Calculations on monoclinic GeSiO₄ (Cc) ((100) in-plane biaxial strain of +1%) with revTPSS yield an electron effective mass of 0.56 m0.

Calculations on hexagonal zinc selenide (ZnSe) (P6₃mc) (constrained to the ZnS lattice) with PBEsol yield a Hill shear modulus of 18.24 GPa, a VRH Young's modulus of 52.15 GPa, an elastic constant C11 of 144.7 GPa, an elastic constant C12 of 121.2 GPa and an elastic constant C13 of 97.52 GPa. Experimentally, unstrained ZnSe (F-43m) has a shear modulus of 29.1 GPa and a Young's modulus of 70 GPa (CVD material).

With HSE06@PBE, we obtain for monoclinic Al₈Te₃Se₃S₂ (Pm) a calculated E_gap of 1.57 eV.

Calculations on monoclinic Cd₄Fe₂Se₃Te₃ (Pm) with PBE yield a maximum local spin moment of 3.333 μB.

With LDA, we obtain for hexagonal HfMoS₄ (P6̄m2) a K0 of 60 GPa.

With r2SCAN, we obtain for hexagonal Sc₂InGaO₆ (P6̄m2) (remark: doubtful) a harmonic average of the effective mass of holes over crystal directions of 1.276 m0.

Calculations on orthorhombic AuCu₂Cl₃ (Cmc2₁) with PBEsol yield a cell volume per atom of 19.5 Å³ per atom.

Calculations on monoclinic Rb₆ClBr₅ (C2/m) with PBEsol (remark: doubtful) yield a harmonic average of the effective mass of holes over crystal directions of 1.155 m0.

Calculations on awaruite (Ni₃Fe) with PBE yield a N(E) within ~0.2 eV of EF of 0.733 states/eV per atom, a mean Fermi speed of 3.010 10⁵ m/s, a spin polarization around the Fermi energy of -57.76 % and a maximum local spin moment of 2.861 μB. Experimentally, it has an ordered moment of 2.97 μB (Cu3Au type, for Fe, ordered, neutron diffraction).

Calculations on HfOS (P213) with PET-OMAD-S (machine-learned potential) yield a K0 of 142 GPa.

Calculations on orthorhombic PbBiFeTiO₆ (Imm2) ((001) in-plane biaxial strain of +3%, no out-of-plane cell relaxation) with PET-OMat-S (machine-learned potential) yield a strain-induced change in total energy of 17.46 meV per atom and an average in-plane normal stress (+ tensile, − compressive) of 6.194 GPa.

With r2SCAN, we obtain for rhombohedral CoRu (R3̄m) a magnetic moment of 1.13 μB/atom.

Calculations on monoclinic YScGaN₃ (C2/m) with MS2 yield an electron effective mass of 0.39 m0.

Calculations on rhombohedral LuYAl₂O₆ (R32) ((0001) in-plane biaxial strain of -2%) with PBE yield a strain-induced change in total energy of 13.37 meV per atom and an average in-plane normal stress (+ tensile, − compressive) of -10.46 GPa.

Calculations on a 2D slab of Ag₃Ga₃S₂Se₄ (constrained to the In₃Ga₃S₂Se₄ lattice) with PBE yield a N(E) within ~0.2 eV of EF of 0.230 states/eV per atom.

With r2SCAN, we obtain for monoclinic GaAlAs₂ (Cm) a cell volume per atom of 22.8 Å³ per atom.

With HSEsol, we obtain for tetragonal rutile tin dioxide a calculated lowest direct band-gap energy E_dir of 2.643 eV. Experimentally, it has a band gap of 3.7 eV (rutile, 0 K).

With PBEsol, we obtain for Ba2ZrTiO6 (Pmm2) (started as Pm) a cell volume per atom of 13.8 Å³ per atom.

With EAM (force field), we obtain for copper (Cu) a polycrystalline P-wave velocity of 4.753 km/s, a polycrystalline transverse sound velocity of 2.317 km/s and a θD from elastic constants of 340.3 K. Experiment gives it a longitudinal speed of sound of 4700 m/s, or 4.7 km/s (mean value), a transverse speed of sound of 2.33 km/s (polycrystal) and a Debye temperature of 315 K (fcc, mean value).

Calculations on ReCl6 (R-3) with r²SCAN+rVV10 yield a length of lattice vector a of 5.930 angstrom, a unit-cell edge length c of 16.24 angstrom, a ρ_calc of 4.018 g/cm³, a ⟨dNN⟩ of 2.284 angstrom, a shortest Re nearest-neighbour distance of 2.284 angstrom and a longest Re bond length in the first coordination shell of 2.284 angstrom.

Calculations on orthorhombic VTi₃Si₂Ge₂ (Pmmm) with PET-MAD-S 1.6 (machine-learned potential) yield a cell volume per atom of 14.7 Å³ per atom.

Calculations on orthorhombic NaGe₃P₃ (Pmc2₁) with PBEsol (remark: doubtful: it includes the strain energy of another functional's geometry) yield a heat of formation of -0.17 eV atom⁻¹.

Calculations on beta-SrSi2 (I41/amd) (+2.4% uniaxial strain along [001]) with PBE yield a cell volume per atom of 23.1 Å³ per atom. Measurements on unstrained SrSi2 (I41/amd) find a volume of 22.63 Å³/atom (diffraction).

Calculations on triclinic silica (SiO₂) (P1) with non-SCC DFTB (tight binding) yield a cell volume per atom of 16.2 Å³ per atom. Measurements on SiO2 (P1) find a volume of 14.74 Å³/atom (diffraction).

With PBEsol, we obtain for rhombohedral CoFe (R3̄m) a magnetic moment of 1.94 μB/atom. Experiment gives CoFe (phase not stated) a saturation moment per atom of 2.4 μB (293 K).

With PET-OMat-S (machine-learned potential), we obtain for Zr2SiC3 (Cm) a K0 of 170 GPa.

Calculations on tetragonal Tl₂Co₂O₃ (P4₃2₁2) with PBE+U yield a length of lattice vector a of 6.424 angstrom and a unit-cell edge length c of 10.83 angstrom.

Calculations on defect chalcopyrite cadmium gallium selenide with HSE06@PBE yield a calculated E_gap of 2.26 eV. Experimentally, it has a band gap of 2.43 eV (single crystal, photoelectric measurements).

With WC, we obtain for a 2D slab of MoReS₄ (in-plane εxx = εyy = +0.8%) a N(E) within ~0.2 eV of EF of 0.584 states/eV per atom.

Calculations on titanium nitride (TiN) (constrained to the ZrN lattice) with PBEsol (remark: without LO-TO splitting) yield an ω_max(Γ) of 268 cm-1.

With RPBE+D3, we obtain for GeSi4C5 (Cm) (-1.5% uniaxial strain along [010]) (remark: doubtful: it includes the strain energy of another functional's geometry) a strain-induced change in total energy of 5.614 meV per atom.

With Tersoff (force field), we obtain for rhombohedral SiGe (R3m) ((0001) in-plane biaxial strain of +1%) (remark: without LO-TO splitting) an ω_max(Γ) of 480 cm-1. Experimentally, Si0.5Ge0.5 (diamond-type random alloy, Fd-3m) has a highest zone-centre phonon of 490 cm⁻¹ (film, 300 K, Raman scattering).